Simulation summary

With DD-r²SCANH with spin-orbit coupling, we obtain for strontium thiogallate in Fddd, No. 70 (r²SCAN-relaxed geometry) a calculated direct gap Eg^dir of 4.62 eV.
Calculations on silver antimonate in Fd-3m, No. 227 (r²SCAN-relaxed geometry) with CAM-B3LYP yield a calculated direct gap Eg^dir of 5.21 eV. Measurements on AgSbO3 (Fd-3m) find an optical gap of 2.3 eV (at room temperature, by spectroscopic ellipsometry, on a polished pressed pellet).
Calculations on Rb(H2SeO3)(HSeO3) in P212121 (on the r2SCAN structure) with G0W0 from r²SCAN, plus r²SCAN's shift by spin-orbit coupling yield a calculated direct gap Eg^dir of 7.23 eV. In experiments on it, the optical gap is 4.84 eV (single crystal, 293 K, optical absorption edge).
With DD-RSH-CAM with spin-orbit coupling, we obtain for cadmium tetraphosphide in P2_1/c, No. 14 (r²SCAN-relaxed geometry) a calculated direct gap Eg^dir of 1.17 eV. As measured, CdP4 (P21/c) has a band gap of 0.91 eV.
Calculations on CsLaP4O12 in P21 with hybrid DFT (HSE06) yield a calculated direct gap Eg^dir of 7.17 eV.
Calculations on scheelite-type barium tungstate (r²SCAN-relaxed geometry) with G0W0 from HSE06 yield a calculated direct gap Eg^dir of 7.75 eV.
Calculations on Sn2Ta2O7 in Fd-3m (on the r2SCAN structure) with QSGW with the vertex yield a calculated direct gap Eg^dir of 3.20 eV.
Calculations on spinel zinc thiochromite with HSEsol yield a calculated direct gap Eg^dir of 1.59 eV.
With CAM-B3LYP, we obtain for cesium sodium bismuth chloride in Fm-3m, No. 225 (cell and ions relaxed in r2SCAN+rVV10) a calculated direct gap Eg^dir of 7.65 eV.
With evGW0, we obtain for vacancy-ordered double perovskite cesium tellurium bromide in Fm-3m, No. 225 (cell and ions relaxed in r2SCAN+rVV10) a calculated direct gap Eg^dir of 3.87 eV.
With CAM-B3LYP, we obtain for NaCl-type lanthanum phosphide (r²SCAN-relaxed geometry) a calculated direct gap Eg^dir of 2.99 eV.
With PBE0, we obtain for palmierite-type strontium phosphate a calculated direct gap Eg^dir of 8.33 eV.
Calculations on chalcopyrite magnesium silicon phosphide in I-42d, No. 122 with DFT-PBEsol yield a calculated direct gap Eg^dir of 1.15 eV. Experimentally, it has a band gap of 2.03 eV (chalcopyrite).
With hybrid DFT (HSE06), we obtain for wurtzite zinc sulphide in P6_3mc, No. 186 (r²SCAN-relaxed geometry) a calculated direct gap Eg^dir of 3.44 eV. Experiment gives ZnS (P63mc) a band gap of 3.91 eV (2H, 2 K, gap at Gamma).
Calculations on K3Ta2AsSe11 in Cc, No. 9 with HSE06+D3 yield a calculated direct gap Eg^dir of 2.01 eV.
With B3LYP, we obtain for strontium bismuth niobate in Cmc2_1, No. 36 (r²SCAN-relaxed geometry) a calculated direct gap Eg^dir of 4.02 eV. In experiments on SrBi2Nb2O9 (Cmc21), the band gap is 3.43 eV (powder, UV-visible absorption edge).